First-principles data

Calculations on GaWB [Cmcm] with DFT-r2SCAN yield a ρ$_{calc}$ of 12.62 g/cm^3, a mean nearest-neighbour distance of 2.161 angstrom, a length of lattice vector a of 3.228 angstrom, a lattice parameter b of 13.74 angstrom, a c lattice constant of 3.136 angstrom and an average Ga nearest-neighbor distance of 2.320 angstrom.
With DFT-PBEsol, we obtain for PtPdSi$_2$ [P2$_1$/m] (m/n superlattice, m = 1, n = 1) a ρ$_{calc}$ of 10.08 g/cm^3, a mean nearest-neighbour distance of 2.425 angstrom, a length of lattice vector a of 5.544 angstrom, a lattice parameter b of 3.555 angstrom, a c lattice constant of 5.978 angstrom and a β (conventional cell) of 90.12 °.
With DFT-PBE, we obtain for Ga$_2$Al$_2$PAs$_2$Sb [Cm] (m/n superlattice, m = 2, n = 2) a ρ$_{calc}$ of 4.207 g/cm^3, a mean nearest-neighbour distance of 2.463 angstrom, a length of lattice vector a of 11.60 angstrom, a lattice parameter b of 8.220 angstrom, a c lattice constant of 8.211 angstrom and a β (conventional cell) of 90.00 °.
With DFT-PBE, we obtain for ZrHfC$_2$ [P$\bar{6}$m2] a ρ$_{calc}$ of 9.538 g/cm^3, a mean nearest-neighbour distance of 2.333 angstrom, a length of lattice vector a of 3.354 angstrom, a c lattice constant of 5.251 angstrom and a mean nearest-neighbour (NN) distance of carbon for a coordination number of 6 of 2.339 angstrom.
Calculations on Mo$_2$Re$_2$S$_2$Se$_5$Te [P3m1] (m/n superlattice, m = 4, n = 4) with PBE+D3(BJ) yield a ρ$_{calc}$ of 8.291 g/cm^3, a mean nearest-neighbour distance of 2.497 angstrom, a length of lattice vector a of 3.246 angstrom, a c lattice constant of 50.52 angstrom, a mean nearest-neighbour (NN) distance of molybdenum for a coordination number of 6 of 2.516 angstrom and a mean nearest-neighbour (NN) distance of rhenium for a coordination number of 6 of 2.523 angstrom.
With DFT-PBEsol, we obtain for SnMgO$_3$ [Cm] a ρ$_{calc}$ of 5.703 g/cm^3, a mean nearest-neighbour distance of 2.023 angstrom, a length of lattice vector a of 13.47 angstrom, a lattice parameter b of 3.190 angstrom, a c lattice constant of 5.177 angstrom and a β (conventional cell) of 90.30 °.
Calculations on Mn$_2$SrBaO$_6$ [P$\bar{6}$m2] (m/n superlattice, m = 1, n = 1) with DFT-r2SCAN yield a ρ$_{calc}$ of 5.442 g/cm^3, a mean nearest-neighbour distance of 2.081 angstrom, a length of lattice vector a of 5.589 angstrom, a c lattice constant of 4.860 angstrom, a mean nearest-neighbour (NN) distance of barium for a coordination number of 12 of 2.901 angstrom and a mean nearest-neighbour (NN) distance of strontium for a coordination number of 12 of 2.900 angstrom.
With DFT-PBEsol, we obtain for rhodochrosite (CMnO3) [R-3c, #167] (remark: not the ground state) a ρ$_{calc}$ of 3.783 g/cm^3, a mean nearest-neighbour distance of 1.468 angstrom, a length of lattice vector a of 4.756 angstrom, a c lattice constant of 15.45 angstrom and a mean nearest-neighbour (NN) distance of manganese for a coordination number of 6 of 2.174 angstrom. Experimentally, it has a density of 3.7 g/cm³ (rhodochrosite, at STP) and a = 4.775, c = 15.648 Å (single crystal, single-crystal X-ray diffraction).
With DFT (LDA), we obtain for MoGeSi [Cmcm] a ρ$_{calc}$ of 7.849 g/cm^3, a mean nearest-neighbour distance of 2.608 angstrom, a length of lattice vector a of 4.573 angstrom, a lattice parameter b of 7.962 angstrom, a c lattice constant of 4.570 angstrom and a mean nearest-neighbour (NN) distance of molybdenum for a coordination number of 10 of 2.640 angstrom.
Calculations on CdZnS$_2$ [Pmmm] (m/n superlattice, m = 3, n = 3) with DFT-r2SCAN yield a ρ$_{calc}$ of 5.482 g/cm^3, a mean nearest-neighbour distance of 2.575 angstrom, a length of lattice vector a of 3.687 angstrom, a lattice parameter b of 5.312 angstrom, a c lattice constant of 11.22 angstrom and a mean nearest-neighbour (NN) distance of cadmium for a coordination number of 6 of 2.698 angstrom.
Calculations on MoWS$_4$ [P$\bar{6}$m2] with rVV10 yield a ρ$_{calc}$ of 6.085 g/cm^3, a mean nearest-neighbour distance of 2.438 angstrom, a length of lattice vector a of 3.214 angstrom, a c lattice constant of 12.45 angstrom and a mean nearest-neighbour (NN) distance of sulfur for a coordination number of 3 of 2.438 angstrom.
With DFT-PBE, we obtain for LuYO$_3$ [P$\bar{3}$m1] (m/n superlattice, m = 2, n = 2) a ρ$_{calc}$ of 7.840 g/cm^3, a mean nearest-neighbour distance of 2.249 angstrom, a length of lattice vector a of 3.618 angstrom, a c lattice constant of 11.65 angstrom, a mean nearest-neighbour (NN) distance of yttrium for a coordination number of 7 of 2.371 angstrom and a mean nearest-neighbour (NN) distance of lutetium for a coordination number of 7 of 2.336 angstrom.